DFT results

When AuAsSn2O6 (Pmm2) is calculated with PET-MAD-S 1.6 (machine-learned potential), the volume is 14 Å^3/atom.

We ran PBE on β-lutetium pyrosilicate ((001)-plane biaxial strain: +2%) and found that its volume is 13 Å^3/atom. In experiments on unstrained Lu2Si2O7 (C2/m), the volume is 12.51 Å³/atom (293 K, diffraction).

When In2Ga3N5 (R-3m) is calculated with WC, the theoretical energy band gap is 0.3 eV. In experiments on In2Ga3N5 (alloy, P63mc), the band gap is 2.05 eV (film, optical transmission).

We ran rev-vdW-DF2+U on MgZnSe2 (Cm) and found that its hole effective mass (harmonic mean over directions) is 0.392 m_e.

When Ag5SnPbO6 (P312) (-2.25% uniaxial strain along [11-20]) is calculated with r2SCAN, the DOS within ~0.4 eV of E_F is 0.116 states/eV per atom.

When Al3InP4 (P-43m) (biaxially strained by +1% in the (001) plane, cell otherwise fixed) is calculated with PBEsol, the average nearest-neighbour interatomic distance is 2.411 Å, the minimum first-shell distance around Al is 2.394 Å and the longest Al–neighbour distance in the first coordination sphere is 2.394 Å.

When MgHgSe2 (R3m) ((0001)-plane biaxial strain: +1.6%) is calculated with vdW-DF-C09, the strain energy is 3.486 meV per atom and the ⟨σ_∥⟩ (tension positive) is 1.248 GPa.

We ran r2SCAN on cubic perovskite calcium zirconate and found that its average electron effective mass is 0.53 m_e.

When Mg3CdN2I2 (Cmm2) (+1.6% uniaxial strain along [010]) is calculated with PBE+D3, the theoretical E_g^dir is 0.948 eV.

When Rb2BaZnF6 (P4/mmm) is calculated with LDA, the volume is 19 Å^3/atom.

When Fe2Ni (P-3m1) ((10-10)-plane biaxial strain: +1.5%) is calculated with PBEsol, the DOS within ~0.2 eV of E_F is 1.274 states/eV per atom, the Fermi-surface average of v_F is 2.585 10⁵ m/s, the electron spin polarization in an energy window around E_F is -58.65 %, the highest spin moment of any atom is 2.468 μ_B, the strain energy is 4.418 meV per atom and the ⟨σ_∥⟩ (tension positive) is 4.395 GPa.

When Zr2Si3CGe4 (R3m) is calculated with PBE (remark: doubtful), the DOS within ~0.2 eV of E_F is 0.531 states/eV per atom.

When CaOsO3 (I4/mcm) is calculated with PBE, the volume is 12 Å^3/atom.

We ran TASK on rock-salt BaS (Fm-3m) and found that its theoretical energy band gap is 3.7 eV. Experimentally, BaS (Fm-3m) has a band gap of 3.88 eV.

We ran PBEsol on 8H-zinc sulfide (biaxially strained by +2.4% in the (0001) plane, cell otherwise fixed) and found that its average electron effective mass is 0.16 m_e. As measured, unstrained ZnS (phase not stated) has an electron mass of 0.28 m_e (300 K).

We ran LDA on Sr3HfMn2O9 (P4/mmm) (remark: not the ground state; doubtful: it includes the strain energy of another functional's geometry) and found that its formation energy per atom is -3.1 eV/atom.

We ran PBE on Fe3TeO6 (R3) and found that its DOS within ~0.2 eV of E_F is 0.730 states/eV per atom, its electron spin polarization in an energy window around E_F is -36.96 % and its highest spin moment of any atom is 3.654 μ_B.

We ran PBE on VTaC2 (P4/mmm) (remark: without LO-TO splitting) and found that its highest Γ-point phonon frequency is 676 cm^-1.

When Na4IrO4 (I4/m) (-3.6% uniaxial strain along [110]) is calculated with PBE, the net spin moment is 0.3 μB per atom.

When W7Mo (P-4m2) (uniaxially strained by -1.6% along [001]) is calculated with PBEsol, the DOS within ~0.2 eV of E_F is 0.344 states/eV per atom.

When SnPbGe2 (R3m) is calculated with PW91, the DOS within ~0.2 eV of E_F is 0.107 states/eV per atom.

We ran GFN1-xTB (tight binding) on In5BN6 (P31m) (remark: without LO-TO splitting) and found that its highest Γ-point phonon frequency is 739 cm^-1.

When MgZn5O6 (Cm) is calculated with PBE, the formation energy per atom is -1.6 eV/atom.

We ran r2SCAN on lead metastannate (Pm-3m) (cell parameters taken from PbTiO3) and found that its theoretical energy band gap is 3.5 eV. In experiments on unstrained PbSnO3 (Fd-3m), the band gap is 2.8 eV (powder, UV-vis diffuse reflectance).